When YFe<sub>3</sub> in R-3m, rhombohedral is calculated with revPBE, the spin moment of Y is 0.36 μB and the spin moment of Fe is 2.39 μB. In the lab, YFe3 (R-3m) shows an ordered moment of 1.77 μB (polycrystal, for Fe, 2 K, mean over Fe sites).